Simulation summary

formula; space group; case; method; remark; calculated band gap [eV]; experiment
Y2Pt; Pnma; +2% biaxial strain in the (100) plane; HSE06; -; 0.00; -
Hf2TaS2Se4; P3m1; +1.6% uniaxial strain along [0001]; HSE06; -; 0.00; -
Nb5Mn; P4/mmm; +2% uniaxial strain along [100], other dimensions held; PBEsol; -; 0.00; -
SrCu2GeSb2; P-3m1; -; r2SCAN; -; 0.00; -
orthorhombic beryllium silicon nitride; Pna2_1; -0.75% biaxial strain in the (001) plane; r2SCAN; -; 5.75; -
indium antimonate; Cmmm; on the lattice of BiSbO4; PBEsol; -; 0.00; -
LiCdPS4; I-4; -; PBEsol; -; 2.71; -
VCu3; P6_3/mmc; -; HSE06; not the ground state; 0.00; -
Pb2ZnSSe2; Cmc21; -; HSE06; -; 1.80; -
Ca3WO6; Fm-3m; at 3 GPa; B3LYP; -; 4.57; Ca3WO6 (P21/c) at ambient pressure: band gap 3.6 eV (powder, diffuse reflectance)
LaRe2B2; I4/mmm; -; HSE06; -; 0.00; -
CaZnSn; P6_3/mmc; -; HSE06; -; 0.00; -
Cu3CS4; I-42m; +1% uniaxial strain along [001]; HISS; -; 0.00; -
K2BaCd2Se4; C2/m; -; B3LYP; -; 2.49; -
Hf2Ti2Cd2AlGa; Pmm2; on the lattice of Hf2Ti2In2AlGa; HSE12; -; 0.00; -
anti-CdI2-type tantalum hemicarbide; -; -; vdW-DF-C09; -; 0.00; band gap 0 eV (a metal, no gap)